DFT results

tetragonal GdGe2Pt2 (P4/nmm), neutral platinum-site vacancy (4-fold site), 30 atoms/cell by DFT (PBEsol) → density of states within about 0.4 eV of the Fermi energy 0.762 states/eV per atom, electron spin polarization in an energy window around EF -36.40 %, total spin magnetic moment of the cell 42.27 Bohr magnetons, maximum spin magnetic moment on a single atom 6.983 Bohr magnetons
orthorhombic C4TaTi3 (Cmmm), neutral tantalum-site vacancy, 48 atoms/cell by r2SCAN meta-GGA → density of states within about 0.4 eV of the Fermi energy 0.210 states/eV per atom
Hf2PdAu3 (P4mm), (110) surface, 4.9 Å film by HISS → theoretical VBM–CBM gap 0.0 eV
orthorhombic CaO4Ti2 (Cmcm), molybdenum substitutional on titanium, on 1 of 12 sublattice sites by HSE06 hybrid DFT (remark: doubtful: the cell isn't fully relaxed) → density of states within about 0.4 eV of the Fermi energy 0.027 states/eV per atom, total spin magnetic moment of the cell 0.000 Bohr magnetons, maximum spin magnetic moment on a single atom 1.320 Bohr magnetons
monoclinic As2Nb (C2/m), iron substitutional on arsenic (8-fold site), on 1 of 24 sublattice sites by TM → total spin magnetic moment of the cell 1.001 Bohr magnetons, maximum spin magnetic moment on a single atom 2.413 Bohr magnetons
tetragonal Mg2OS (I-42d) by MACE-MPA-0+D3(BJ) (machine-learned potential) → Voigt–Reuss–Hill shear modulus 21.32 GPa, aggregate Young's modulus Y (VRH) 58.40 GPa, C11 108.0 GPa, C12 63.90 GPa, C13 70.62 GPa, C33 71.48 GPa
Ag7In3 (C2/m) by SevenNet-l3i5 (machine-learned potential) → V/N 19 A^3/atom
trigonal C4MoSiW2 (P3m1), neutral silicon-on-molybdenum antisite defect, relative to the pure elements, supercell of 32 atoms by r2SCAN meta-GGA → defect formation energy -0.3 eV
hexagonal AgPSr (P6_3/mmc), (11-20)-oriented surface, 8.7 Å slab by HSE06 hybrid DFT → average nearest-neighbor distance ⟨dNN⟩ 2.681 Å, film thickness t from the outermost nuclear positions 6.530 Å, min. internuclear distance 2.446 Å
monoclinic In3Pd7 (C2/m), neutral palladium-site vacancy (site 2 of 4), 30 atoms/cell by HISS → density of states within about 0.4 eV of the Fermi energy 0.229 states/eV per atom
orthorhombic LiMnO4P (Cmcm), neutral oxygen-site vacancy (3-fold site), relative to the pure elements, supercell of 28 atoms by DFT (PBEsol) (remark: not the ground state) → defect formation energy 4.6 eV
monoclinic Se4Zr3 (C2/m) by r2SCAN meta-GGA → V/N 23 A^3/atom
rhombohedral CaCsI3 (R-3c), selenium substitutional on iodine, on 1 of 18 sublattice sites by mTASK → total spin magnetic moment of the cell 1 Bohr magnetons, maximum spin magnetic moment on a single atom 0.555 Bohr magnetons
monoclinic Ca2Nb2O7 (C2/m) by r2SCAN meta-GGA → formation energy per atom -3.2 eV/atom [lab value: Ca2Nb2O7 (P21): formation enthalpy -3346 kJ/mol, or -3.153 eV/atom (298.15 K)]
beta-InSe (P63/mmc), sheet, 1 layer by r2SCAN+rVV10 → hole effective mass (harmonic mean over directions) 4.097 mₑ
KNaLa2Sn4O12 (I4/mmm) by r2SCAN meta-GGA → formation energy per atom -2.4 eV/atom
Y2FeC2 (C2/m), (010) surface, 10.0 Å film by r2SCAN+rVV10 → electron work function 3.5 eV
cubic Hf3N4 (I-43d), Cr substituting for Hf, 1 in 12 by DFT (PBEsol) → theoretical gap between the highest occupied and lowest unoccupied levels 0.000 eV, theoretical largest Eg near the Fermi energy 0.287 eV [lab value: undoped Hf3N4 (cubic Th3P4 type, I-43d): band gap 1.8 eV (nearly direct; spectroscopy combined with theory, soft X-ray spectroscopy)]
TiTaCo2Al4 (Pmm2) by r2SCAN meta-GGA → lattice parameter a 2.888 Å, b-axis lattice constant 4.322 Å, unit cell dimension c 8.970 Å
orthorhombic Ca2Cu2Ga (Immm), (100)-oriented surface, 6.3 Å slab by HSE06 hybrid DFT (remark: doubtful: it includes the strain energy of another functional's geometry) → surface energy σ 0.9 J/m^2
monoclinic Mo2Se6Ta (Cm), sheet, 2 layers thick by vdW-DF2 → electron work function 5.7 eV
monoclinic ordered Sn0.5Ge0.1875Si0.3125 (Pm), arsenic substitutional on tin (site 2 of 8), on 1 of 16 sublattice sites by OFR2 (remark: doubtful: it includes the strain energy of another functional's geometry) → ΔE_sub 0.1 eV
cubic Ag16Bi3Ca4Sb (P-43m) by r2SCAN meta-GGA → formation energy per atom -0.2 eV/atom
rhombohedral InMg5 (R32), (10-10)-oriented surface, 6.3 Å slab by HSE06 hybrid DFT → theoretical VBM–CBM gap 0.0 eV
tetragonal F3Li2Rb (I4/mmm), neutral fluorine-site vacancy (4-fold site), relative to the pure elements, supercell of 30 atoms by r2SCAN meta-GGA → defect formation energy 7.2 eV
monoclinic Br4HgTl2 (C2/m) by HSE06 hybrid DFT → V/N 37 A^3/atom
rhombohedral Au2CuSr (R-3m), (11-20)-oriented surface, 11.1 Å slab by DFT-LDA → electron work function 4.0 eV
orthorhombic Pd5Rh (Cmmm), (100)-oriented surface, 7.7 Å slab by WC (remark: doubtful: it includes the strain energy of another functional's geometry) → surface energy σ 2.1 J/m^2
scheelite-type KTcO4 (I41/a) by DFT (PBEsol) → formation energy per atom -1.8 eV/atom [lab value: formation enthalpy -1035.1 kJ/mol (298 K)]
hexagonal Al5Mn (P-62m), (10-10)-oriented surface, 8.1 Å slab by r2SCAN meta-GGA → average nearest-neighbor distance ⟨dNN⟩ 2.542 Å, film thickness t from the outermost nuclear positions 6.607 Å, min. internuclear distance 2.524 Å
cubic CSc3Si (Pm-3m), neutral carbon-site vacancy, relative to the pure elements, supercell of 35 atoms by r2SCAN meta-GGA → defect formation energy 2.9 eV
tetragonal CaIn3Sc2 (P4/mmm), barium substitutional on calcium, on 1 of 4 sublattice sites by r2SCAN meta-GGA → ΔE_sub 0.4 eV